DFT results

Compound	Symmetry	System	Theory	Result	observed
Ti<sub>2</sub>Hf<sub>2</sub>C<sub>3</sub>N	R-3m	+3% [0001] uniaxial strain, lateral dimensions fixed	DFT-PBE	density of states within about 0.2 eV of the Fermi energy 0.157 states/eV per atom; strain energy per atom 14.74 meV/atom; uniaxial stress (tension positive) 13.93 GPa	-
rutile SnO2	P42/mnm	+1% biaxial strain in the (001) plane	DFT (LDA)	average volume per atom 12.3 Å³ per atom	unstrained SnO2 (P42/mnm): volume 11.91 Å³/atom (diffraction)
AuPd<sub>2</sub>	Cmcm	pressurized to 2 GPa	DFT-PBEsol	maximum distance from Au to its first-shell neighbors 2.812 Å; volumetric strain -0.997 %	-
AlScO<sub>3</sub> perovskite	-	+3% [001] uniaxial strain	MACE-MPA-0 (machine-learned potential)	average volume per atom 9.7 Å³ per atom	unstrained AlScO3 (Pnma): volume 9.30 Å³/atom (293 K, diffraction)